europium hydride chloride (space group P4/nmm) was studied in r2SCAN meta-GGA, where its volume equals 18.6 Å^3/atom.

PtSrP (space group I4_1md) was studied in r2SCAN meta-GGA, where its volume equals 21.4 Å^3/atom.

Within r2SCAN+rVV10, Ba3Se2F2 (space group R-3m) is found to have a volume of 28.8 Å^3/atom.

Within r2SCAN meta-GGA, NiRh2Sb3Te3 (space group Pmn21) is found to have a volume of 22.9 Å^3/atom.

Pb2HgO2Cl2 (space group C2/m) was studied in optB86b-vdW, where its volume equals 21.8 Å^3/atom.

CaSnSe2 (space group R-3m) was studied in r2SCAN meta-GGA, where its volume equals 27.1 Å^3/atom.

Within r2SCAN meta-GGA, Pd2Zr (space group I4/mmm) is found to have a volume of 17.2 Å^3/atom.

Within DFT (PBE), rock-salt lutetium monotelluride (space group Fm-3m) is found to have a volume of 27.6 Å^3/atom. In experiments on LuTe (Fm-3m), the volume is 26.48 Å³/atom (diffraction).

Within r2SCAN meta-GGA, thiospinel Rh2CuS4 is found to have a volume of 16.8 Å^3/atom. Experiment gives it a volume of 16.76 Å³/atom (diffraction).

MnCr (space group Pm-3m) was studied in r2SCAN+rVV10, where its volume equals 13.8 Å^3/atom.

Within r2SCAN meta-GGA, cadmoselite (cadmium selenide) is found to have a volume of 28.9 Å^3/atom. In experiments on it, the volume is 28.05 Å³/atom (diffraction).

Within r2SCAN+rVV10, Zn2OF2 (space group P-3m1) is found to have a volume of 10.7 Å^3/atom.

aluminum antimonate (space group I4_1md) was studied in r2SCAN+rVV10, where its volume equals 10.2 Å^3/atom.

Within r2SCAN meta-GGA, PdHf2H2 (space group I4/mmm) is found to have a volume of 12.5 Å^3/atom.

Within r2SCAN meta-GGA, NbAgSe3 (space group Cmcm) is found to have a volume of 21.4 Å^3/atom.

Within r2SCAN meta-GGA, thallium uranate (space group Cmce) is found to have a volume of 19.0 Å^3/atom.

Within r2SCAN+rVV10, Y2O2(SeO3) (space group Cmc21) is found to have a volume of 14.6 Å^3/atom.

Li4SiTe2S2 (space group Pnma) was studied in r2SCAN meta-GGA, where its volume equals 22.6 Å^3/atom.

K2H2TeO5 (space group C2/m) was studied in r2SCAN meta-GGA, where its volume equals 14.3 Å^3/atom.

OsSc2 (space group I4/mmm) was studied in DFT (PBE), where its volume equals 20.3 Å^3/atom.

Within DFT (PBE), PdLaSi2 (space group Cmcm) is found to have a volume of 19.8 Å^3/atom.

Within r2SCAN meta-GGA, Cu2Ca2NaSi2 (space group Immm) is found to have a volume of 22.8 Å^3/atom.

Within r2SCAN meta-GGA, BaBr2·2H2O (space group C2/c) is found to have a volume of 16.0 Å^3/atom.

Within DFT (PBE), Cr3Si-type RhNb3 is found to have a volume of 17.2 Å^3/atom. Experimentally, it has a volume of 16.73 Å³/atom (diffraction).

Ga2CdSe2S2 (space group R-3m) was studied in HSE06+D3, where its volume equals 22.7 Å^3/atom.

Within r2SCAN meta-GGA, NpGe3 (space group P4/mmm) is found to have a volume of 19.2 Å^3/atom.

Within r2SCAN+rVV10, antiperovskite CdNi3N is found to have a volume of 11.0 Å^3/atom. As measured, it has a volume of 11.40 Å³/atom (diffraction).

Cu2LaSi2 (space group I4/mmm) was studied in r2SCAN meta-GGA, where its volume equals 17.0 Å^3/atom.

K2NaBiBr6 (space group P21/c) was studied in r2SCAN meta-GGA, where its volume equals 33.8 Å^3/atom.

KPF6Kr (space group F-43m) was studied in r2SCAN meta-GGA, where its volume equals 19.4 Å^3/atom.

TlPt2YP2 (space group P-3m1) was studied in r2SCAN meta-GGA, where its volume equals 20.9 Å^3/atom.

tetragonal SrTiO3 (space group I4/mcm) was studied in r2SCAN+rVV10, where its volume equals 11.8 Å^3/atom. As measured, it has a volume of 11.84 Å³/atom (diffraction).